Calculated properties

PET-MAD-S 1.6 (machine-learned potential) gives SnGe$_{3}$Si in #160 a formation energy from the elements of 0.06 eV per atom.
SevenNet-0 (machine-learned potential) gives Ir$_{2}$RuTiO$_{8}$ in #35 (uniaxial strain ε = +1.6% along [010]) a ΔE vs. the undeformed cell of 2.510 meV per atom and a uniaxial stress (+ tensile, − compressive) of 4.585 GPa.
r2SCAN predicts that HfAl$_{2}$SrO$_{6}$ in #155 (in the BaAl$_{2}$HfO$_{6}$ lattice) has an electron effective mass m* of 0.64 mₑ.
LDA gives carbon dioxide in #180 (12 GPa) a calculated E$_{g}$ of 6.64 eV.
PBEsol predicts that Al$_{2}$InLa$_{2}$Sb in #44 (biaxially strained by -1% in the (001) plane) has a cell volume per atom of 25.8 Å3/atom.
SevenNet-l3i5 (machine-learned potential) gives CeNi2SiGe in I4mm (+3.38% shear strain between [001] and [110]) a ΔE vs. the undeformed cell of 2.831 meV per atom and a τ of 1.674 GPa.
PET-OMat-S (machine-learned potential) predicts that Sn$_{5}$In in #22 (biaxially strained by -2% in the (001) plane) has a ΔE vs. the undeformed cell of 5.421 meV per atom and an avg. in-plane stress (+ = tension) of -1.606 GPa.
rigid-ion Morse (force field) gives a sheet of SnGeO4 (-0.8% uniaxial strain along a shortest lattice vector) a ΔE vs. the undeformed cell of 0.808 meV per atom and a uniaxial stress (tension positive) of -1.179 N/m.
PBE gives ZnAuSc in #63 (remark: doubtful: it includes the strain energy of another functional's geometry) a formation energy from the elements of -0.62 eV per atom.
PBE gives BaSiN$_{2}$ in #64 (uniaxial strain ε = -1% along [010]) an a-axis length of 5.665 Å, a lattice parameter b of 11.48 Å, a lattice parameter c of 7.674 Å, a ρ$_{calc}$ of 5.150 g/cc, an avg. NN distance r$_{NN}$ of 2.021 Å and a shortest N–neighbor distance in the first coordination shell of 1.732 Å. Experimentally, BaSiN2 (Cmce) has a = 5.605, b = 11.361, c = 7.585 Å (150 K, X-ray diffraction, on the paper's own axes).
LDA gives HgPbS$_{2}$ in #156 an electron effective mass m* of 0.32 mₑ.
r2SCAN gives double perovskite TaScBa$_{2}$O$_{6}$ in #225 a calculated smallest direct gap of 3.619 eV. As measured, it has a band gap of 4.66 eV (powder, diffuse reflectance).
PBE predicts that Zn$_{5}$CdS$_{4}$Se$_{2}$ in #156 (uniaxial strain ε = +1.6% along [1$\bar{1}$00]) has an a-axis length of 4.010 Å, a lattice parameter c of 19.50 Å, a ρ$_{calc}$ of 4.485 g/cc, an avg. NN distance r$_{NN}$ of 2.390 Å, a shortest Se–neighbor distance in the first coordination shell of 2.462 Å and a d$_{max}$ from Se to its first coordination shell of 2.666 Å.
PBE+U predicts that ZnGd$_{2}$P$_{3}$ in #62 has a cell volume per atom of 20.9 Å3/atom.
PET-OMat-S (machine-learned potential) gives lead bromoiodide in #129 a cell volume per atom of 38.2 Å3/atom.
PBE predicts that CaCu5-type SrCu5 in P6/mmm (+4.5% biaxial strain in the (0001) plane) has a density of states within about 0.2 eV of the Fermi energy of 0.414 states/eV per atom, a ΔE vs. the undeformed cell of 21.16 meV per atom and an avg. in-plane stress (+ = tension) of 4.469 GPa.
PBEsol predicts that ScAlN2 in P3m1 (at 20 GPa) has a ΔV/V of -13.34 %.
r2SCAN predicts that TiAgAl in P3m1 has a second-order elastic constant C$_{44}$ of 32.98 GPa, a ν$_{H}$ of 0.319, a longitudinal sound speed in the polycrystalline material of 5.254 km s⁻¹, an aggregate shear-wave velocity V$_{S}$ of 2.710 km s⁻¹ and an elastic-constant Debye temperature T$_{D}$ of 354.2 K.
r2SCAN gives yttrium sesquioxide in #167 (remark: doubtful) a harmonic mean of the directional hole effective masses of 2.401 mₑ.
PBEsol predicts that MgBaGe in #216 has a bulk modulus of 34 GPa.
HSE06 predicts that an atomically thin sheet of ZrSSe (in the PtSSe lattice) has a calculated E$_{g}$ of 1.15 eV.
PBEsol gives YGa$_{4}$InN$_{6}$ in #156 a cell volume per atom of 13.0 Å3/atom.
PBE+rVV10L gives SnZrS$_{4}$ in #82 a calculated E$_{g}$ of 1.41 eV.
PBEsol predicts that BaAg2Pb in R-3m (-2% uniaxial strain along [0001]) has a cell volume per atom of 28.4 Å3/atom.
rev-vdW-DF2 gives VTa2NbN4 in P3m1 (on the lattice of ZrTa2NbN4) a density of states within about 0.2 eV of the Fermi energy of 0.404 states/eV per atom and a maximum local spin moment of 0.088 μ_B.
LDA predicts that cadmium silicon diphosphide in #156 has a cell volume per atom of 20.9 Å3/atom.
PBEsol gives Mg$_{2}$AsI in #160 (+3% biaxial strain in (0001), no Poisson relaxation) a calculated E$_{g}$ of 0.59 eV.
LDA predicts that germanium in #194 has a density of states within about 0.2 eV of the Fermi energy of 0.442 states/eV per atom.
PET-MAD-S 1.6 (machine-learned potential) predicts that Sn$_{2}$CdCa in #38 (remark: without LO-TO splitting) has a highest optical phonon frequency at Γ of 196 cm⁻¹.
PBE predicts that AlGaCu$_{2}$Se$_{4}$ in #82 (+3% [100] uniaxial strain, lateral dimensions fixed) has a calculated smallest direct gap of 0.396 eV.
PBE gives WMoO6 in Pmm2 (+3% uniaxial strain along [100], other dimensions held) a calculated smallest direct gap of 0.784 eV.
rev-vdW-DF2 gives Mo$_{2}$Se$_{3}$Te in #44 (biaxially strained by -1.5% in the (010) plane) a harmonic mean of the directional hole effective masses of 0.794 mₑ, a ΔE vs. the undeformed cell of 6.259 meV per atom and an avg. in-plane stress (+ = tension) of -3.030 GPa.